Q: What does r2SCAN give for W15Mo16Pd (F-43m)?
A: The volume is 15.7 Å³ per atom.

Q: What does r2SCAN give for Co7RhPd24 (Pm-3m)?
A: The formation enthalpy is 0.01 eV atom⁻¹.

Q: What does RPBE give for Sr2Ag2Al (Fdd2)?
A: The N adsorption energy (RPBE) is -0.83 eV.

Q: What does r2SCAN give for the (001) surface of HfZr2O (Pnna)?
A: The E_surf is 1.97 J m-2.

Q: What does DD-RSH-CAM with spin-orbit coupling give for BiB3O6 (bismuth triborate) (Pca2_1)?
A: The computed band-gap energy is 5.48 eV.
When BiB3O6 (C2) is measured, the band gap is 4.55 eV (single crystal).

Q: What does r2SCAN+U (on a learned potential's structures, which DFT didn't relax again where its forces were small, with any size correction from that potential's own relaxations) give for PbVTeO6 (P-31c)?
A: The diffusion barrier of interstitial copper along the most favourable path is 0.204 eV.

Q: What does HSE06 give for Li2Zn2Mo2O9 (P-3c1)?
A: The volume is 10.8 Å³ per atom.

Task: estimate the HSE06 result for TlAgHgSe3 (Cm).
Answer: volume 29.4 Å³ per atom